Calculated properties

r²SCAN gives a (11-20)-oriented surface of Hf2ZrOs3Ir3Al3 in P3m1, no. 156 a surface energy γ of 2.60 J m⁻².

a Pourbaix diagram (r2SCAN, with tabulated energies of ions and oxides) predicts that Tl2MoO6 in C2/c, no. 15 (pH: 7) has an aqueous decomposition free energy ΔG_pbx at 1.23 V and pH 7 of 0.06 eV/atom, a mole fraction of constituent elements other than O and H leached or evolved as gas at 1.23 V, pH 7 of 33 % and a volume ratio of oxygen-containing solid products to the parent phase at pH 7 and 1.23 V of 0.6.